Simulation summary

Cs2HfBr5I [I4mm], +1% biaxial strain in the (110) plane / HLE17 / theoretical electronic band gap 2.9 eV
In7Te10 [No. 155], at 1.5 GPa / HSE / theoretical electronic band gap 1.8 eV
alpha-vanadia / GLLB-SC / theoretical electronic band gap 3.2 eV [experiment: optical gap 2.08 eV (orthorhombic Pmmn, powder, 300 K, UV-vis diffuse reflectance)]
Ce2GeCl2 [No. 164], at 6 GPa / HSE06+D3(BJ) (remark: doubtful) / theoretical electronic band gap 0.5 eV
Ga2ZnPt2 [No. 164] / rev-vdW-DF2 / theoretical electronic band gap 0.0 eV
WNbNaO6 [No. 113], -1% biaxial strain in the (001) plane / GW (G0W0@HSE06) / theoretical electronic band gap 4.4 eV
TiAgZn2 [Fm-3m] / vdW-DF-cx / theoretical electronic band gap 0.0 eV
Mn2LaSi2C [No. 123], spins alternating (100) planes / TM / theoretical electronic band gap 0.0 eV
CuAuPtSc [No. 47], +2.25% biaxial strain in the (001) plane, other dimensions held / HSE / theoretical electronic band gap 0.0 eV
Sn4Cu4La3 [No. 217] / HSE / theoretical electronic band gap 0.0 eV
bismuth diselenide (BiSe2) [No. 2], at 4 GPa / r2SCAN+D3(BJ) / theoretical electronic band gap 0.6 eV
Ge4STe3 [R3m], +0.5% biaxial strain in the (0001) plane / r²SCAN / theoretical electronic band gap 0.3 eV